Computed values

Compound & Symmetry & Case & Functional & Remark & Result & lab value \\
\hline
KSc3S5 & P21/m & - & r2SCAN+rVV10 & - & mean atomic volume 22.6 Å3/atom & - \\
VO$_2$F·H$_2$O & No. 7 & - & r2SCAN+rVV10 & - & crystallographic density D$_x$ 3.11 g/cm³; cohesive energy 4.71 eV atom⁻¹ & - \\
LaCa$_2$GeS$_4$Cl$_3$ & No. 36 & - & r²SCAN & - & net spin moment 0.00 μ_B/atom & - \\
Zn$_2$Cu$_6$Os$_6$Ru$_3$NiH$_2$ & No. 156 & - & r²SCAN & - & crystallographic density D$_x$ 13.98 g/cm³; ΔE vs. competing phases 67 meV/atom; cohesive energy 5.14 eV atom⁻¹; DOS at the Fermi level 0.44 per eV per atom & - \\
intermetallic Ni$_2$Zn$_3$ & No. 139 & - & r²SCAN & - & compression modulus 141 GPa & - \\
Ni9Si & P-1 & - & r²SCAN & - & current spin polarization P (majority minus minority) 61 %; minimum directional plasma frequency 4.38 eV; ω$_p$ (maximum over directions) 4.89 eV; resistivity–mean free path product 8.7 10⁻¹⁶ Ω m²; best-axis ρλ product 7.6 10⁻¹⁶ Ω m²; resistivity–mean free path product along the least favorable axis 10.1 10⁻¹⁶ Ω m² & - \\
Sc6Nb12C17 & P-31m & interstitial H & r²SCAN & - & H binding energy (one added atom) 1.40 eV; effective volume of one added hydrogen atom -1.4 Å^3; change in total magnetic moment of the cell on adding one H atom -0.75 μB & - \\
zirconium tantalum oxide ZrTa$_2$O$_7$ & No. 15 & - & HSEsol & - & ΔE$_f$ -3.18 eV atom⁻¹ & - \\
Li4HgCdSn2S8 & P-4 & (001) surface & HSE06, as a correction to r2SCAN+rVV10 & from the mean of two faces 0.9 eV apart; about 1.5 eV more on a face of like energy; a learned potential puts a cut that couldn't be used 0.09 J/m² lower & HSE06 ionization potential of the most stable surface 5.87 eV; HSE06 electron affinity 2.88 eV & - \\
cesium niobium antimonide CsNb$_6$Sb$_6$ & No. 166 & - & r2SCAN+rVV10 & - & mean atomic volume 26.4 Å3/atom & - \\
lutetium yttrium carbide Lu$_2$YC & No. 166 & - & r2SCAN+D4 & the magnetic order is undecided & net spin moment 0.19 μ_B/atom & - \\
scandium thallium boride ScTlB & No. 166 & - & r²SCAN & - & mean atomic volume 17.0 Å3/atom & - \\
intermetallic AuAl(011) surface & No. 62 & - & r²SCAN & - & E$_{surf}$ 1.03 J/m^2 & - \\
CuSbS & No. 62 & - & r²SCAN & - & ΔE$_f$ -0.20 eV atom⁻¹ & - \\
barium scandium hafnium oxide Ba$_4$Sc$_2$Hf$_2$O$_{11}$ & No. 123 & - & r²SCAN & - & ΔE$_f$ -3.53 eV atom⁻¹ & - \\
Sm6Ge3Se14 & P3 & - & r2SCAN+rVV10 & - & crystallographic density D$_x$ 6.46 g/cm³; ΔE vs. competing phases -2 meV/atom & - \\
SrCaTiO4 & Pbcm & (100) surface & r²SCAN & - & E$_{surf}$ 0.76 J/m^2 & - \\
intermetallic K$_3$Cu$_2$Au$_{11}$ & No. 11 & - & r²SCAN & - & net spin moment 0.00 μ_B/atom & - \\
intermetallic CaRh$_3$Ga$_2$ & No. 191 & neutral Ca vacancy & r²SCAN & - & vacancy-induced change in total magnetic moment 0.00 μB & - \\
strontium ruthenium aluminum boride SrRu$_2$Al$_2$B & No. 123 & (001) surface plane & r²SCAN & - & E$_{vac}$ − E$_F$ 2.38 eV & - \\
TcSc$_{22}$CaSe$_{24}$S$_{24}$ & No. 1 & - & r²SCAN & the magnetic order is undecided & net spin moment 0.04 μ_B/atom & - \\
InNaGe$_2$O$_6$ & No. 15 & - & HSE & - & net spin moment 0.00 μ_B/atom & - \\
zinc nitride Zn$_3$N$_2$ & No. 164 & - & HSE & - & calculated minimum direct energy gap 0.17 eV & Zn3N2 (Ia-3): optical gap 1.25 eV (film, optical transmission) \\
ScGe$_3$Nb$_{10}$S$_{20}$ & No. 12 & - & r²SCAN & - & crystallographic density D$_x$ 4.64 g/cm³; cohesive energy 5.27 eV atom⁻¹; DOS at the Fermi level 0.139 per eV per atom & - \\
intermetallic ZrPb$_2$ & No. 140 & - & r²SCAN & - & mean atomic volume 28.3 Å3/atom & - \\
molybdenum copper indium phosphide MoCuIn$_{26}$P$_{26}$ & No. 160 & - & r2SCAN+rVV10 & - & maximum local magnetic moment 2.47 μB; magnetization 0.00 T; energy of the lowest non-ferromagnetic order relative to the ferromagnetic state -77 meV per magnetic atom & - \\
N$_3$H$_{12}$RbSn$_4$Cl$_{12}$ & No. 1 & - & HSE & - & calculated E$_g$ 4.27 eV & - \\
zinc telluride ZnTe & No. 186 & - & DD-RSH-CAM with spin-orbit coupling & - & calculated E$_g$ 2.50 eV & ZnTe (F-43m): band gap 2.2 eV (approximate) \\
intermetallic W$_2$Fe$_7$Ga$_3$ & No. 71 & - & r²SCAN & - & shear modulus G 86 GPa; Young's modulus 220 GPa & - \\
intermetallic VCr$_4$ & No. 87 & - & r²SCAN & - & shear modulus G 95 GPa; Young's modulus 224 GPa & - \\
NbCs$_4$AsS$_3$ & No. 1 & - & HSE06+D3 & - & calculated E$_g$ 2.51 eV & - \\
TiHgTeO$_6$ & No. 149 & - & r2SCAN+rVV10 & - & mean atomic volume 12.6 Å3/atom & - \\